How well do first-principles methods describe HgTiO3 (R-3c)?

Lattice constant c
- experiment: 13.604 Å (X-ray diffraction)
- calculated, GGA-PBEsol: 13.63 Å

Lattice constant a
- experiment: 5.378 Å (X-ray diffraction)
- calculated, GGA-PBEsol: 5.367 Å